Computed values

compound & symmetry & case & theory & computed width of the largest electronic gap close to EF [eV] & computed electronic gap between occupied and empty levels [eV] & lab value \\
\hline
In2AlN3 & Cm & - & PBE+D3 & 0.573 & 0.573 & - \\
ordered Li3OCl0.5Br0.5 & P4/mmm, tetragonal & neutral bromine vacancy (V_{Br}), 40-atom simulation cell & GGA-PBEsol & 2.274 & 0.459 & - \\
stishovite (silica) & - & neutral silicon vacancy (V_{Si}), 48-atom simulation cell & HSE06 & 6.008 & 0.000 & undoped SiO2 (P42/mnm): optical gap = 8.75 eV (single crystal, 290 K, optical absorption threshold) \\
GaAl3O6 & R3 & - & LDA & 4.778 & 4.778 & GaAl3O6 (alloy, R-3c): band gap = 7.88 eV (film, XPS energy-loss onset) \\